Simulation summary

With HSE06 hybrid DFT, we obtain for orthorhombic Sc₂Ru₄BCSi₂ (Amm2) (constrained to the Sc₂Co₄BCSi₂ lattice) (remark: without LO-TO splitting) a highest optical phonon frequency at Γ of 766 cm-1.
With r2SCAN meta-GGA, we obtain for tetragonal ordered AlP₀.₈As₀.₂ (I4̄m2) (-1.2% strain applied along the [100] axis) (remark: without LO-TO splitting) a highest optical phonon frequency at Γ of 485 cm-1.
Calculations on orthorhombic TaMo₅ (Cmmm) (-1% isotropic strain within the (001) plane) with r2SCAN meta-GGA (remark: without LO-TO splitting) yield a highest optical phonon frequency at Γ of 281 cm-1.
With rev-vdW-DF2, we obtain for HgTe (F-43m) (+2% uniaxial strain along [111]) (remark: without LO-TO splitting) a highest optical phonon frequency at Γ of 103 cm-1. In the lab, HgTe (zinc blende, F-43m) shows a highest zone-centre phonon of 116 cm⁻¹ (film, 1.5 K, resonant Raman scattering).
Calculations on tetragonal Ag₂AuIn (P4/mmm) with rev-vdW-DF2 (remark: without LO-TO splitting) yield a highest optical phonon frequency at Γ of 147 cm-1.
Calculations on cubic Ni₆Zn₂C (Fm3̄m) with PET-OMat-S (machine-learned potential) (remark: without LO-TO splitting) yield a highest optical phonon frequency at Γ of 657 cm-1.
Calculations on Ca3AlO (Pm-3m) (+0.5% uniaxial strain along [110]) with SOGGA (remark: doubtful: the k-mesh, or the interpolation on it, may be too coarse; without LO-TO splitting) yield a highest optical phonon frequency at Γ of 287 cm-1.
Calculations on tetragonal Fe₂Ni₃Ag (P4/mmm) with r2SCAN meta-GGA (remark: doubtful: it relaxed to a cell whose proportions differ from the given one's by over 8%; without LO-TO splitting) yield a highest optical phonon frequency at Γ of 269 cm-1.
With SevenNet-l3i5 (machine-learned potential), we obtain for tetragonal YZrInGa (P4mm) (remark: without LO-TO splitting) a highest optical phonon frequency at Γ of 166 cm-1.
Calculations on orthorhombic BaZn₂O₃ (Immm) with rigid-ion Morse (force field) (remark: doubtful: it relaxed to a cell whose proportions differ from the given one's by over 8%; without LO-TO splitting) yield a highest optical phonon frequency at Γ of 644 cm-1.
Calculations on tetragonal ZnGa₂Se₄ (P4̄2m) with DFT (PBEsol) (remark: without LO-TO splitting) yield a highest optical phonon frequency at Γ of 268 cm-1. As measured, ZnGa2Se4 (alloy, I-42m) has a highest zone-centre phonon of 265.3 cm⁻¹ (Raman).
With r2SCAN meta-GGA, we obtain for K2CdSiTe4 (I-42m) (+2.4% shear strain between [110] and [001]) (remark: without LO-TO splitting) a highest optical phonon frequency at Γ of 342 cm-1.
Calculations on hexagonal InCu (P6₃/mmc) (P = 10 GPa) with r2SCAN meta-GGA (remark: without LO-TO splitting) yield a highest optical phonon frequency at Γ of 292 cm-1.
Calculations on cubic YTiIrZn (F4̄3m) with DFT (PBEsol) (remark: without LO-TO splitting) yield a highest optical phonon frequency at Γ of 216 cm-1.
Calculations on cubic TaMn₄Rh (F4̄3m) with HSE06 hybrid DFT (remark: without LO-TO splitting) yield a highest optical phonon frequency at Γ of 200 cm-1.
Calculations on hexagonal Zr₆Si₂P (P6̄2m) with DFT (PBEsol) (remark: without LO-TO splitting) yield a highest optical phonon frequency at Γ of 393 cm-1.
Calculations on hexagonal Ni₂GaGe (P6₃/mmc) with DFT (PBEsol) (remark: without LO-TO splitting) yield a highest optical phonon frequency at Γ of 262 cm-1.
With MACE-MPA-0 (machine-learned potential), we obtain for rhombohedral Gd₂N (R3̄m) (remark: without LO-TO splitting) a highest optical phonon frequency at Γ of 306 cm-1.
Calculations on orthorhombic Cu₂ZnSnSe₂Te₂ (Fmm2) with PET-OMAD-S (machine-learned potential) (remark: without LO-TO splitting) yield a highest optical phonon frequency at Γ of 203 cm-1.
Calculations on trigonal ReVS₃Te (P3m1) with r²SCAN+D3(BJ) (remark: without LO-TO splitting) yield a highest optical phonon frequency at Γ of 404 cm-1.
Calculations on Al5As3Bi2 (R3m) (on the lattice of Al5As3Sb2) with r2SCAN meta-GGA (remark: without LO-TO splitting) yield a highest optical phonon frequency at Γ of 387 cm-1.
With DFT (PBEsol), we obtain for hexagonal Ta₃Ru₂In₃ (P6̄2m) (remark: without LO-TO splitting) a highest optical phonon frequency at Γ of 188 cm-1.
Calculations on tetragonal PbCd₄Se₅ (I4̄) with DFT (PBEsol) (remark: without LO-TO splitting) yield a highest optical phonon frequency at Γ of 184 cm-1.
Calculations on trigonal TiMoSi₂C₄ (P3m1) (P = 16 GPa) with HSE06 hybrid DFT (remark: without LO-TO splitting) yield a highest optical phonon frequency at Γ of 870 cm-1.
Calculations on rhombohedral ZnSe (R3m) with r2SCAN meta-GGA (remark: without LO-TO splitting) yield a highest optical phonon frequency at Γ of 237 cm-1. When ZnSe (zinc blende, F-43m) is measured, the highest zone-centre phonon is 205 cm⁻¹ (powder, 300 K, Raman scattering).
Calculations on monoclinic NaAlS₂ (C2/c) (constrained to the InAlS₂ lattice) with r2SCAN meta-GGA (remark: without LO-TO splitting) yield a highest optical phonon frequency at Γ of 514 cm-1.
With DFT (PBEsol), we obtain for monoclinic AlInGaBAs₄ (Pm) (P = 6 GPa) (remark: without LO-TO splitting) a highest optical phonon frequency at Γ of 615 cm-1.
Calculations on MgNb2O6 (C2/m) with SevenNet-0 (machine-learned potential) (remark: without LO-TO splitting) yield a highest optical phonon frequency at Γ of 834 cm-1. When MgNb2O6 (Pbcn) is measured, the highest zone-centre phonon is 906.8 cm⁻¹ (powder, doped, Raman).
With MACE-MPA-0 (machine-learned potential), we obtain for trigonal In₂Al₄P₃Bi₃ (P3m1) (remark: doubtful: it relaxed to a cell whose proportions differ from the given one's by over 8%; without LO-TO splitting) a highest optical phonon frequency at Γ of 409 cm-1.
With HSE06+D3, we obtain for rhombohedral COS (R3m) (P = 3 GPa) (remark: without LO-TO splitting) a highest optical phonon frequency at Γ of 2094 cm-1. In the lab, COS (R3m) shows a highest zone-centre phonon of 2004 cm⁻¹ (film, 65 K, infrared transmission at normal incidence).
With r2SCAN meta-GGA, we obtain for cubic MnTiF₆ (Fm3̄m) (+2% strain applied along the [111] axis) (remark: without LO-TO splitting) a highest optical phonon frequency at Γ of 638 cm-1.
Calculations on orthorhombic ordered Cs₀.₅Rb₀.₅Te (Pmc2₁) with r2SCAN meta-GGA (remark: without LO-TO splitting) yield a highest optical phonon frequency at Γ of 169 cm-1.